DFT results

trigonal In3GaAl2N6 (P3m1) (+1.5% biaxial strain in the (10-10) plane) was studied in r2SCAN meta-GGA, where its energy relative to the unstrained cell equals 5.407 meV/atom and its mean in-plane stress, positive in tension equals 4.569 GPa.
hexagonal YFe3GaBi (P-6m2) (on the lattice of YRu3GaBi) was studied in GGA-PBE (remark: doubtful), where its spin polarisation near the Fermi level equals 3.10 %.
orthorhombic SrPbHfTiO6 (Pmm2) (-3.6% uniaxial strain along [100]) was studied in GGA-PBE, where its hole mass (harmonic mean over directions) equals 0.497 m_e.
monoclinic ZrCl4 (zirconium chloride) (P2/c) (+1.5% biaxial strain in the (010) plane) was studied in PBE+D3(BJ), where its lattice constant a equals 6.420 Å, its lattice constant b equals 7.330 Å, its lattice constant c equals 6.301 Å, its density equals 2.755 g/cm³, its mean distance to the nearest neighbour equals 2.399 Å and its shortest distance from Cl to its first shell of neighbours equals 2.327 Å. In experiments on ZrCl4 (P2/c), a = 6.361, b = 7.407, c = 6.256 Å (X-ray diffraction, on the paper's own axes). In experiments on unstrained ZrCl4 (P2/c), the density is 2.8 g/cm³ (specific gravity).
Within rev-vdW-DF2, orthorhombic Rb2Ca2Cl5Br (Cmmm) (on the lattice of Cs2Ca2Cl5Br) (remark: without LO-TO splitting) is found to have a highest zone-center phonon frequency of 267 cm⁻¹.
Within DFT-LDA, hexagonal SbBN2 (P-6m2) is found to have a density of states within about 0.2 eV of the Fermi level of 0.534 states/eV per atom and a mean Fermi velocity of 5.172 10⁵ m/s.
Within GGA-PBEsol, tetragonal LiBiNb2O6 (P4/mmm) is found to have a density of states within about 0.2 eV of the Fermi level of 0.406 states/eV per atom.
tetragonal MnFePd3Ni3 (P4mm) (-1.5% biaxial strain in the (001) plane) was studied in GGA-PBE, where its density of states within about 0.2 eV of the Fermi level equals 0.677 states/eV per atom, its spin polarisation near the Fermi level equals -36.39 % and its largest spin moment on one atom equals 3.651 μB.
monoclinic YGaAl2O6 (Cm) was studied in MACE-MPA-0 (machine-learned potential), where its lowest optical phonon at the zone centre (negative if imaginary) equals 83.17 cm⁻¹.
Within PBE0, rhombohedral BaSnS2 (R-3m) is found to have a calculated smallest direct gap of 2.653 eV. When BaSnS2 (monoclinic, P21/c) is measured, the band gap is 2.4 eV.
trigonal GaB5N4As2 (P3m1) (at 8 GPa) was studied in DFT-LDA, where its calculated band gap equals 0.00 eV.
Within PET-OMAD-S (machine-learned potential), trigonal ZrNb2MoN4 (P-3m1) (+1% biaxial strain in the (11-20) plane) is found to have an energy relative to the unstrained cell of 4.162 meV/atom and a mean in-plane stress, positive in tension of 5.972 GPa.
trigonal Mg4GeSnO8 (P3m1) was studied in GGA-PBE, where its hole mass (harmonic mean over directions) equals 5.001 m_e.
Within PBEsol0, orthorhombic PbAs2S4 (Pnma) (-0.75% biaxial strain in the (010) plane) is found to have a calculated smallest direct gap of 2.175 eV.
rhombohedral Zn6SSe5 (R3) was studied in optB88-vdW, where its hole mass (harmonic mean over directions) equals 0.290 m_e.
Within SevenNet-0 (machine-learned potential), orthorhombic FeCoPtMn (Pmmm) (remark: not the ground state) is found to have a shear modulus (Hill average) of 63.70 GPa, a Young's modulus (Hill average) of 173.1 GPa, a Poisson's ratio (Hill average) of 0.359, a longitudinal speed of sound in a polycrystal of 4.873 km/s, a transverse speed of sound in a polycrystal of 2.287 km/s and an elastic Debye temperature of 330.8 K.